Crystal; Space group; System; Functional; Volume per atom [Å³/atom]; lab value
Ag2Ga3; P-3m1; -; DFT-r2SCAN; 18.7; -
K2PdF4 (potassium tetrafluoropalladate(II)); P4/mmm, #123; -; PET-MAD-S 1.6 (machine-learned potential); 18.1; -
tetragonal zirconium(IV) oxide; -; +1% [110] uniaxial strain; DFT-PBE; 11.5; unstrained ZrO2 (P42/nmc): volume 11.13 Å³/atom (diffraction)
cubic antiperovskite Na3OCl; -; +1.5% isotropic strain within the (001) plane; DFT-r2SCAN; 18.2; unstrained Na3OCl (Pm-3m): volume 18.18 Å³/atom (diffraction)
In2Li3; R-3m, #166; -; PW91; 19.3; volume 19.18 Å³/atom (diffraction)
Zn2CaSb2; P-3m1, #164; pressure: 0.5 GPa; DFT-PBEsol; 24.5; Zn2CaSb2 (P-3m1) at ambient pressure: volume 25.50 Å³/atom (diffraction)
Al4NiCo3; Im-3m, #229; -; PET-OMat-S (machine-learned potential); 11.7; -
TiIr2W; P4/mmm, #123; -; DFT-r2SCAN; 14.9; -